Simulation summary

Experiment gives Bi2Te3 (rhombohedral tetradymite, R-3m) a band gap of 0.13 eV (earlier experiments). When Bi₂Te₃ (P2₁/m) is calculated with CAM-B3LYP, the calculated bandgap is 3.49 eV.
We ran DSH on CsLiZnO₂ (I4̄m2) and found that its calculated minimum direct band gap is 5.792 eV.
When beta-MoGe2 (I4/mmm) (+3% shear strain between [001] and [100]) is calculated with PBEsol, the minimum optical phonon frequency ω_min at the Γ point (imaginary modes negative) is 184.7 cm⁻¹.
We ran AM05 on CV2 (P-3m1) (+1.8% shear strain between [0001] and [1-100]) and found that its electronic DOS in a window of about ±0.2 eV centered on the Fermi energy is 0.546 states/eV per atom, its mean magnitude of the group velocity on the Fermi surface is 2.199 10⁵ m/s, its strain energy is 0.289 meV atom⁻¹ and its tangential stress is 0.188 GPa.
When Ag2In2GeO6 (C2/m) is calculated with PBEsol, the directionally averaged hole effective mass (harmonic mean) is 1.685 mₑ, the G_H is 30.04 GPa, the E_Hill is 81.34 GPa, the Poisson's ratio (Voigt–Reuss–Hill average) is 0.354, the longitudinal sound velocity v_l (polycrystalline) is 4.568 km s⁻¹ and the v_t (polycrystal) is 2.173 km s⁻¹.
As measured, unstrained TaS2 (Fmm2) has a volume of 35.06 Å³/atom (diffraction). We ran rev-vdW-DF2 on 3R-TaS₂ (R3m) (-2% equibiaxial strain in (0001)) and found that its mean atomic volume is 18.5 A^3/atom.
We ran optB86b-vdW on CaCuO₂ (P4/mmm) (+0.8% equibiaxial strain in (110)) and found that its mean atomic volume is 11.8 A^3/atom.
When ordered Ga₀.₂Al₀.₈N (Imm2) ([100] axis strained uniaxially by +0.5%) is calculated with HSE06, the calculated bandgap is 4.43 eV.